{"formula": "CaZn2As2", "sg": "P-3m1", "case": "(10-11) surface, 12.9 Å film", "xc": "r2SCAN+rVV10", "ionization potential [eV]": 4.92}
{"formula": "KLaTi2O6", "sg": "I-42m", "case": "(100) surface plane, 10.9 Å thick layer", "xc": "PBEsol", "ionization potential [eV]": 6.20}
{"formula": "BN", "sg": "P-6m2", "case": "nanosheet, 1L", "xc": "LDA", "ionization potential [eV]": 6.12}
{"formula": "InAlP2", "sg": "R3m", "case": "(11-20) surface, 9.9 Å film", "xc": "LDA", "ionization potential [eV]": 5.59}
{"formula": "In5GaTeSe5", "case": "nanosheet", "xc": "PBE0@PBE", "remark": "doubtful", "ionization potential [eV]": 6.42}
{"formula": "SnS", "sg": "Pnma", "case": "(010) surface plane, 4.0 Å thick layer", "xc": "PBEsol", "ionization potential [eV]": 5.17, "lab value": "SnS (Pnma): ionisation energy 4.71 eV (single crystal, 300 K, XPS)"}
{"formula": "Si2CN4", "sg": "Aea2", "case": "(100) surface, 13.8 Å film", "xc": "PBE", "ionization potential [eV]": 6.58}
{"formula": "GeSiO4", "sg": "Cmmm", "case": "(100) surface, 12.3 Å film", "xc": "PBE+D3", "ionization potential [eV]": 7.93}
{"formula": "Pb3SnO4", "sg": "Pm", "case": "sheet, 1 layer", "xc": "PBE0@PBE", "remark": "doubtful", "ionization potential [eV]": 6.07}
{"formula": "zincblende InSb", "sg": "F-43m", "case": "(110) surface plane, 9.4 Å thick layer", "xc": "PBE", "ionization potential [eV]": 4.57, "lab value": "ionisation energy 4.77 eV (single crystal, (110) face, 300 K, p-type, 5e14 cm-3, photoelectric emission)"}
{"formula": "SnSi2Ge3", "sg": "P3m1", "case": "(11-20) surface, 4.1 Å film, hydrogen-capped", "xc": "r²SCAN", "ionization potential [eV]": 5.12}
{"formula": "InAlS3", "sg": "P63/mmc", "case": "(10-10) surface plane, 13.5 Å thick layer", "xc": "HSE06@PBE", "ionization potential [eV]": 6.17}
{"formula": "Sb2Se3", "sg": "Pnma", "case": "nanosheet, 1L", "xc": "HSE06@PBE", "ionization potential [eV]": 5.48, "lab value": "Sb2Se3 (orthorhombic, Pbnm setting, Pnma): ionisation energy 5.13 eV ((100) face, XPS valence band edge and secondary electron cut-off)"}
{"formula": "chalcopyrite ZnSnAs2", "case": "(110) surface plane, 10.3 Å thick layer", "xc": "r²SCAN", "ionization potential [eV]": 5.09}
{"formula": "In3P2Sb", "sg": "P3m1", "case": "(11-20) surface plane, 8.7 Å thick layer", "xc": "LDA", "ionization potential [eV]": 5.13}
{"formula": "tetragonal ZrO2", "case": "(100) surface plane, 5.4 Å thick layer", "xc": "PBE", "ionization potential [eV]": 4.93}
{"formula": "SiP", "sg": "C2/m", "case": "nanosheet, N = 2 layers", "xc": "r²SCAN", "ionization potential [eV]": 5.57}
{"formula": "ordered Hf0.5Zr0.5O2", "sg": "P21/m", "case": "(010) surface plane, 5.4 Å thick layer", "xc": "PBE", "ionization potential [eV]": 5.52}
{"formula": "alpha-quartz SiO2", "sg": "P3121", "case": "(0001) surface, 7.4 Å film", "xc": "PW91", "ionization potential [eV]": 8.23, "lab value": "SiO2 (amorphous): ionisation energy 9.4 eV"}
{"formula": "rutile HfO2", "case": "(001) surface plane, 4.8 Å thick layer", "xc": "HSE06@PBE", "ionization potential [eV]": 5.96}
{"formula": "CdSnTe3", "sg": "R3m", "case": "(11-20) surface plane, 8.8 Å thick layer", "xc": "PBEsol", "ionization potential [eV]": 4.74}
{"formula": "ordered Mg0.5Zn0.5F2", "sg": "P-421m", "case": "(100) surface plane, 9.5 Å thick layer", "xc": "HSE06@PBE", "ionization potential [eV]": 10.93}
{"formula": "MgTa2O6", "sg": "P42/mnm", "case": "(001) surface, 18.4 Å film", "xc": "RPBE", "ionization potential [eV]": 7.27}
{"formula": "Sb2Se2Te", "sg": "R3m", "case": "nanosheet, N = 3 layers", "xc": "PBE+D3(BJ)", "remark": "doubtful", "ionization potential [eV]": 4.30}